Task: estimate the r2SCAN result for Mn$_4$FeGe$_3$ (space group P$\bar{3}$1m, No. 162).
Answer: net magnetization 1.88 μ_B/atom
Experimentally, Mn0.8Fe0.2Ge0.6 (alloy, P63/mcm) has a saturation moment per atom of 1.312 μB (Sucksmith balance).

Task: estimate the r2SCAN+rVV10 result for the Bi$_2$GeO$_5$(111) surface (space group Cmc2$_1$, No. 36).
Answer: surface energy per unit area 1.07 J/m²

Q: What does r2SCAN+rVV10 give for NaZn$_2$GaSe$_4$ (space group I$\bar{4}$2m, No. 121)?
A: The net magnetization is 0.00 μ_B/atom.

Task: estimate the r2SCAN result for Ni$_2$InSbO$_6$ (space group R3, No. 146).
Answer: site magnetic moment (max.) 1.62 Bohr magnetons, magnetic polarization J 0.00 T and energy of the lowest non-ferromagnetic order relative to the ferromagnetic state -35 meV per magnetic atom
Measurements on it find an ordered moment of 1.89 μB (trigonal corundum-related Ni3TeO6 type, for Ni, 1.7 K, neutron powder diffraction).

Task: estimate the r2SCAN result for MnCo$_3$Ga$_2$ (space group Cmmm, No. 65).
Answer: K$_0$ 169 GPa

Task: estimate the HSE06 result for Na$_2$MnSnS$_4$ (space group I$\bar{4}$, No. 82).
Answer: net magnetization 0.00 μ_B/atom

Q: What does r2SCAN give for cubic Laves phase HfCo$_2$?
A: The E$_{form}$ is -0.28 eV atom⁻¹.
As measured, it has a formation enthalpy of -118.2 kJ/mol, or -0.4084 eV/atom (298 K, direct synthesis calorimetry).

Q: What does r2SCAN give for InAlO$_3$ (space group P6$_3$/mmc, No. 194)?
A: The V/N is 10.9 Å3/atom.